PBE+U run on strontium vanadium silver oxide (Sr₂V₃Ag₂O₁₀) (Fmm2) finished: a = 5.666 Å, unit-cell edge length b = 27.48 Å, lattice parameter c = 5.729 Å
DFT-r2SCAN run on YSc2Al2N5 (R-3m) finished: reciprocal of the direction-averaged inverse hole effective mass = 0.451 m_e
PBE+D3(BJ) run on 2H-WSe2 (P63/mmc), -1% biaxial strain in the (0001) plane finished: lowest zone-centre optic mode frequency (negative when imaginary) = 27.63 cm-1, average ε_∞ = 13.07, mean long-wavelength refractive index = 3.615; vs measured: unstrained WSe2 (P63/mmc): refractive index = 4.5 (at 589 nm, only one index listed)
PET-OMat-S (machine-learned potential) run on Pb2Hg6SeSTe6 (R3m) finished: elastic modulus C44 = 2.18 GPa, VRH Poisson's ratio = 0.414
DFT (LDA) run on barium calcium vanadium oxide (BaCaVO₄) (I4mm), same cell size and shape as SrCaVO₄ (remark: doubtful) finished: electron spin polarization in an energy window around E_F = 72.36 %
DFT (LDA) run on zirconium tin sulfide (ZrSn₂S₆), atomically thin sheet finished: IP = 6.7 eV
DFT-PBE run on NbTa₂PO₁₀ (Amm2), same cell size and shape as Ta₂NbVO₁₀ finished: calculated band gap E_g = 3.0 eV
r2SCAN+D4 run on potassium rubidium sulfide (K₅RbS₆) (Amm2), ε_biax = -4.5% in the (100) plane finished: calculated band gap E_g = 1.7 eV
DFT-PBE run on Ti (Im-3m) finished: a = 3.255 Å, D_calc = 4.610 g/cm³, average distance from each atom to its closest neighbor = 2.819 Å, min. Ti–1NN distance = 2.819 Å, longest Ti bond length in the first coordination shell = 2.819 Å; vs measured: a = 3.307 Å (beta, bcc (W type), above 900 C), density = 4.32 g/cm³ (β, high-temperature phase, measurement temperature unclear)
MACE-MPA-0 (machine-learned potential) run on chromium manganese oxide (CrMnO₄) (Cmmm), uniaxially strained by +0.8% along [001] finished: strain-induced change in total energy = 0.692 meV atom⁻¹, σ_uniaxial (tensile > 0) = 2.786 GPa
DFT-r2SCAN run on 3C-SiC (F-43m), at 10 GPa finished: volume per atom = 10 Å^3/atom; vs measured: SiC (F-43m) at ambient pressure: volume = 10.35 Å³/atom (diffraction)
rev-vdW-DF2 run on WSSe (R3m) finished: formation energy per atom = -0.8 eV per atom
DFT-r2SCAN run on lanthanum lutetium oxide (LaLuO₃) (P2₁/m) finished: volume per atom = 14 Å^3/atom
DFT-r2SCAN run on Hf3Nb2N5 (R-3m), +1% uniaxial strain along [1-100], other dimensions held finished: DOS near E_F (about ±0.2 eV) = 0.343 states/eV per atom, strain-induced change in total energy = 1.675 meV atom⁻¹, σ_uniaxial (tensile > 0) = 4.946 GPa
DFT-r2SCAN run on ZrHf7Si8 (Pmmm), at 16 GPa finished: longest Zr bond length in the first coordination shell = 2.898 Å, ΔV/V = -11.46 %
DFT-r2SCAN run on HfZrCN (P3m1) finished: formation energy per atom = -1.4 eV per atom